formula  space group  system  theory  result  measured
IrAu  Pm3̄m, No. 221  -  SCAN  DOS within ~0.2 eV of EF 1.424 states/eV per atom; mean Fermi speed 3.995 10⁵ m/s; direction-averaged Drude plasma frequency 7.859 eV; direction-averaged ρλ 4.745 10⁻¹⁶ Ω m²  -
Ru₂Ni  P4/nmm, No. 129  under biaxial strain of +1% in the (100) plane  vdW-DF  DOS within ~0.2 eV of EF 1.315 states/eV per atom  -
TaCo  P-6m2  -  WC  DOS within ~0.2 eV of EF 1.437 states/eV per atom; mean Fermi speed 2.794 10⁵ m/s; spin polarization around the Fermi energy -15.54 %; largest atomic spin magnetic moment 0.673 μB  -
L10 CoPt  P4/mmm, No. 123  under 3 GPa pressure  PBEsol  DOS within ~0.2 eV of EF 1.093 states/eV per atom; mean Fermi speed 3.927 10⁵ m/s; spin polarization around the Fermi energy -60.75 %; largest atomic spin magnetic moment 1.802 μB; direction-averaged Drude plasma frequency 7.136 eV; intraband plasma energy for polarisation parallel to the basal plane 7.355 eV  CoPt (P4/mmm): ordered moment 1.7 μB (for Co, on a powder)